We ran r2SCAN on YMg15 in P-6m2, No. 187 and found that its a-axis lattice constant is 6.482 Å and its unit cell dimension c is 10.32 Å. We ran r2SCAN on Lu5Ge3O in P63/mcm, No. 193 and found that its a-axis lattice constant is 8.196 Å and its unit cell dimension c is 6.067 Å. When LaLuO3 in P63/mmc is calculated with r2SCAN, the a-axis lattice constant is 3.811 Å and the unit cell dimension c is 12.87 Å. When Ga6PAs2Sb3 in P3m1, No. 156 is calculated with r2SCAN, the a-axis lattice constant is 4.154 Å and the unit cell dimension c is 20.35 Å. When AgPdCa2P2 in Amm2, No. 38 is calculated with r2SCAN, the a-axis lattice constant is 8.138 Å, the unit-cell edge length b is 4.183 Å, the unit cell dimension c is 7.208 Å, the density is 4.823 g/cm^3, the ⟨dNN⟩ is 2.639 Å and the Ag–neighbour distance averaged over the 3 closest atoms is 2.409 Å. When the Ge(V) defect in Ca3V2O8 (calcium orthovanadate) in C2/m, No. 12 (1/8 substitution) is calculated with HSE06, the a-axis lattice constant is 10.06 Å, the unit-cell edge length b is 5.528 Å, the unit cell dimension c is 6.745 Å, the avg. dopant–NN distance (4 neighbors) is 1.755 Å and the relative variation of the volume per atom is 0.864 %. When the Al(Ge) defect (site 1 of 3) in IrPt3Sc2Ge4 in C222, No. 21 (1/12 substitution) is calculated with r2SCAN, the a-axis lattice constant is 5.629 Å, the unit-cell edge length b is 5.636 Å, the unit cell dimension c is 10.87 Å, the avg. dopant–NN distance (8 neighbors) is 2.663 Å and the relative variation of the volume per atom is -0.365 %. When GaBiTeO6 in P312, No. 149 is calculated with HSE06, the a-axis lattice constant is 5.153 Å, the unit cell dimension c is 5.015 Å, the density is 7.232 g/cm^3, the ⟨dNN⟩ is 1.979 Å and the shortest interatomic contact is 1.921 Å. In the lab, it shows a = 5.107, c = 4.932 Å (single crystal). We ran r2SCAN on the Co(B) defect in chalcopyrite CuBS2 (1/10 substitution) and found that its a-axis lattice constant is 5.004 Å, its unit cell dimension c is 9.197 Å, its avg. dopant–NN distance (4 neighbors) is 2.189 Å and its relative variation of the volume per atom is 2.379 %. When Ge substituting for Nb in WC-type NbN in P-6m2 (1 in 18) is calculated with r2SCAN, the a-axis lattice constant is 2.950 Å, the unit cell dimension c is 2.888 Å, the avg. dopant–NN distance (6 neighbors) is 2.356 Å and the relative variation of the volume per atom is 0.195 %. We ran r2SCAN on the Si(As) defect in RuTaBaAs2 in I-4m2, No. 119 (1/10 substitution) and found that its a-axis lattice constant is 3.979 Å, its unit cell dimension c is 14.13 Å, its avg. dopant–NN distance (4 neighbors) is 2.497 Å and its relative variation of the volume per atom is -0.067 %. We ran HSE06 on BiScSr2O6 in R-3, No. 148 and found that its a-axis lattice constant is 5.811 Å, its unit cell dimension c is 14.07 Å, its density is 6.356 g/cm^3, its ⟨dNN⟩ is 2.165 Å and its shortest interatomic contact is 2.075 Å. When Mg2AsPO7 in Cm is calculated with HSE06, the a-axis lattice constant is 6.480 Å, the unit-cell edge length b is 8.414 Å and the unit cell dimension c is 4.667 Å. We ran rev-vdW-DF2 on Sn2PSe2 in C2/m, No. 12 and found that its a-axis lattice constant is 6.776 Å, its unit-cell edge length b is 3.912 Å, its unit cell dimension c is 9.531 Å, its density is 5.769 g/cm^3, its ⟨dNN⟩ is 2.755 Å and its P–neighbour distance averaged over the 6 closest atoms is 2.783 Å. When the S(As) defect in Li3Cs3As2 in R-3m, No. 166 (1/8 substitution) is calculated with PBEsol, the a-axis lattice constant is 6.382 Å, the unit cell dimension c is 22.18 Å and the relative variation of the volume per atom is -0.497 %. We ran HSE06 on CaCsSbBr6 in P312, No. 149 and found that its a-axis lattice constant is 7.453 Å, its unit cell dimension c is 8.095 Å, its density is 3.301 g/cm^3, its ⟨dNN⟩ is 2.924 Å and its shortest interatomic contact is 2.817 Å.